compound & space group & system & experimental value & method & remark & computed E$_{g}$ (direct) [eV] \\
\hline
B3AlP2As2 & Cm & - & - & HSE06+D3(BJ) & - & 1.291 \\
tetragonal ordered InSb$_{0.5}$As$_{0.5}$(100) surface & P$\bar{4}$m2 & 11.4 Å thin film & InSb0.5As0.5 (alloy, zinc blende, F-43m): band gap 0.11 eV (film, 5 K, magneto-infrared transmission) & optB88-vdW & - & 0.378 \\
GeSi5 & Imm2 & (100) surface, 3.9 Å film, hydrogen-capped & - & DFT-PBEsol & - & 1.992 \\
trigonal ordered MgS$_{0.5}$Se$_{0.5}$(11$\bar{2}$0) surface & P3m1 & 12.5 Å thin film & - & r²SCAN+D3(BJ) & - & 3.620 \\
Ba2CdAs2 & Cmc21 & (100) surface, 6.8 Å film & - & DFT-r2SCAN & - & 0.988 \\
rhombohedral GST124 & R3m & 2D sheet, 1 layer thick & - & HSE03 & doubtful: the step to a band edge, which was taken from another method's bands, may not hold here & 0.649 \\
hexagonal WSeTe & P6$_{3}$mc & - & - & DFT (LDA) & - & 1.302 \\
SnGeSb4Te8 & P2/m & sheet, 2 layers & - & DFT (LDA) & - & 0.346 \\
tetragonal ordered Cd$_{0.2}$Zn$_{0.8}$Se(100) surface & I$\bar{4}$m2 & 8.2 Å thin film & Cd0.2Zn0.8Se (alloy, zincblende, F-43m): band gap 2.37 eV (film, 300 K, spectroscopic ellipsometry) & DFT (LDA) & - & 1.513 \\
BaS & - & (110) film, about 11 Å thick, with Sr for the outermost Ba & - & HSE06@PBE & - & 2.677 \\
α-SnS & Pnma & (110) surface, 5.7 Å film & bulk SnS (alpha-SnS, orthorhombic Pnma): smallest direct gap 1.3 eV (single crystal, 300 K, spectroscopic ellipsometry) & PBE0@PBE & - & 2.322 \\
monoclinic Ge$_{2}$Si(100) surface & C2/m & hydrogen-terminated film, 6.0 Å thick & - & HSE06@PBE & - & 2.110 \\
orthorhombic Y$_{2}$HfO$_{5}$ & Cmcm & - & - & HSE06@PBE & - & 5.965 \\
thortveitite-type Cd2As2O7 & C2/m & (110) surface, 16.7 Å film & - & DFT-PBE & - & 1.985 \\
Al5InAs6 & Cm & (010) surface, 18.3 Å film & - & DFT-HSE06 & - & 2.174 \\
trigonal ordered In$_{0.5}$Ga$_{0.5}$As(11$\bar{2}$0) surface & P3m1 & 6.3 Å thin film & In0.5Ga0.5As (alloy, F-43m): band gap 0.72 eV (polycrystal, 300 K, direct, n = 5e16 to 2.5e18 cm-3, photoconductivity) & DFT-PBE & - & 1.247 \\